formula & symmetry & case & method & remark & result & experiment \\
\hline
TiN & P-62m & - & GFN1-xTB (tight binding) & - & mean atomic volume 9.8 A^3/atom & TiN (Fm-3m): volume = 9.49 Å³/atom (diffraction) \\
Pt2Ta & Immm & - & r2SCAN+SOC & - & E_form -0.77 eV atom⁻¹ & - \\
GeHf2C3 & P3m1 & - & r2SCAN & doubtful & relative permittivity εr (electronic contribution, averaged over directions) 11.42; mean long-wavelength refractive index 3.380 & - \\
PbGe12Si3 & P3m1 & - & r2SCAN & - & crystallographic density Dx 5.198 g/cm3; average nearest-neighbour interatomic distance 2.446 angstrom; unit-cell edge length a 4.014 angstrom; cell parameter along the c axis 26.63 angstrom; average distance from the Pb site to its 4 nearest neighbors 2.644 angstrom & - \\
Ni2MoHfGe4 & P4mm & - & PET-OMat-S (machine-learned potential) & - & minimum optical phonon frequency ω_min at the Γ point (imaginary modes negative) 85.01 cm-1 & - \\
zinc-blende CdSe & F-43m & - & DD-r2SCANH & - & calculated bandgap energy 1.53 eV & band gap = 1.7 eV (sphalerite, 300 K, direct) \\
MgCd2ZnSe4 & Cm & - & N12 & - & mean atomic volume 26.2 A^3/atom & - \\
PbSn & R-3m & -3% uniaxial strain along [1-100], other dimensions held & SOGGA & - & calculated bandgap energy 0.00 eV & - \\
Al3GaN4 & P-43m & +1.5% (111) biaxial strain & HSE06 & - & calculated bandgap energy 4.50 eV & Al0.75Ga0.25N (alloy, wurtzite, P63mc): band gap = 5.25 eV (film, 300 K, deep-UV photoluminescence) \\
CaC2-III & - & - & HSE06 & - & minimum optical phonon frequency ω_min at the Γ point (imaginary modes negative) 93.80 cm-1 & - \\
Cu3KSSe & P3m1 & - & r2SCAN+SOC & - & mean atomic volume 24.3 A^3/atom & - \\
PtRhMoW & Pmmm & - & HSE06 & - & E_form -0.28 eV atom⁻¹ & - \\